Simulation summary

In the lab, Ti2Sn (P63/mmc) shows a volume of 17.81 Å³/atom (diffraction). LDA gives Ti₂Sn (space group P6₃/mmc) a volume of 17.3 Å3/atom.

evGW0@PBEsol gives Cs4NiPtSe4 (space group Cm) a calculated band-gap energy of 1.76 eV.

r2SCAN+D3(BJ) predicts that Ti₄Te₅S₃ (space group Cm) has a density of states N(E) averaged over approximately E_F ± 0.4 eV of 0.385 states/eV per atom.

r2SCAN+rVV10 predicts that RuCo₃Ni₃ (space group R3m) ((0001) biaxial strain, ε = +2.25%) has a spin polarization P close to the Fermi level of -56.49 % and a maximum local spin moment of 2.037 Bohr magnetons.

HSEsol gives C₆H₁₆ClIN₂Zn (space group C2/c) (at 2 GPa) a calculated lowest direct bandgap of 5.926 eV.

r²SCAN gives Cs₂GeCl₂At₂ (space group I4/mmm) (lattice parameters set to Cs₂SnCl₂At₂ values) a hole effective mass (harmonic mean over directions) of 0.981 m_e, a Voigt–Reuss–Hill shear modulus of 5.08 GPa, a Young's modulus (Voigt–Reuss–Hill average) of 12.56 GPa, an elastic constant C11 of 21.25 GPa and an elastic constant C12 of 8.64 GPa.

MACE-MPA-0 (machine-learned potential) gives Ag₂CuSiTe₄ (space group I4̄2m) a bulk modulus B of 40 GPa.

HSE06 predicts that MgIrLi2 (space group P4/mmm) has a calculated band-gap energy of 0.00 eV.

HSE03 gives Ti₆Y₂N (space group P3̄m1) a volume of 18.8 Å3/atom.

r²SCAN gives an atomically thin sheet of SnInScTe₄ (remark: doubtful) an E_vac − E_VBM of 4.80 eV.

HSE06 gives Pd₃WSSe₄ (space group P3m1) (remark: doubtful: it includes the strain energy of another functional's geometry) a formation enthalpy of 0.02 eV atom⁻¹.

PBEsol gives Cs₄CdZnSi₂ (space group C2/m) an electron band mass of 0.37 m_e.

PET-OMat-S (machine-learned potential) gives ZrTi₂Nb₆ (space group C2/m) (remark: without LO-TO splitting) a highest-frequency Γ mode without LO–TO splitting of 184 cm^-1.

SCAN predicts that YScS (space group P4/nmm) (remark: doubtful: it includes the strain energy of another functional's geometry) has a formation enthalpy of -1.29 eV atom⁻¹.

vdW-DF predicts that Ba2AuS2Br (space group R-3m) has a calculated band-gap energy of 2.57 eV.

MS2 gives ruthenium metal (remark: doubtful) an avg. Fermi velocity v_F of 6.594 10⁵ m/s.

HISS gives Sr₃Al₂Cd₄ (space group C2/m) (lattice parameters set to Sr₃Al₂Sn₄ values) a density of states N(E) averaged over approximately E_F ± 0.2 eV of 0.396 states/eV per atom.

In the lab, SnO2 (P42/mnm) shows a volume of 11.92 Å³/atom (diffraction). PBEsol gives stannic oxide (space group I4/m) a volume of 15.2 Å3/atom.

LDA gives Rb₃ClBr₂ (space group P3̄m1) (lattice parameters set to Cs₃ClBr₂ values) a Voigt–Reuss–Hill shear modulus of 7.05 GPa, a Young's modulus (Voigt–Reuss–Hill average) of 16.96 GPa, an elastic constant C11 of 18.30 GPa, an elastic constant C12 of 4.46 GPa and an elastic constant C13 of 5.69 GPa.

SOGGA11-X gives Mg₃Hg₂STe₄ (space group R3m) (ε_[11̄00] = +2%, uniaxial) a calculated band-gap energy of 2.85 eV.

PBEsol predicts that CoPt₄Ni₃ (space group I4/mmm) has a density of states N(E) averaged over approximately E_F ± 0.2 eV of 1.407 states/eV per atom, a spin polarization P close to the Fermi level of -58.10 %, a Voigt–Reuss–Hill shear modulus of 108.7 GPa, a Young's modulus (Voigt–Reuss–Hill average) of 285.1 GPa, an elastic constant C11 of 366.6 GPa and an elastic constant C12 of 207.0 GPa.

Measurements on unstrained In2O3 (Ia-3) find an electron mass of 0.3 m_e (density-of-states). LDA gives Rh2O3(II)-type indium sesquioxide (+3.6% shear deformation between [001] and [010]) an electron band mass of 0.14 m_e.

LDA predicts that rutile-type tungsten dioxide (at 3 GPa) has a density of states N(E) averaged over approximately E_F ± 0.2 eV of 0.271 states/eV per atom.

PBEsol gives CsBrF2 (space group P63/mmc) (remark: without LO-TO splitting) a highest-frequency Γ mode without LO–TO splitting of 502 cm^-1.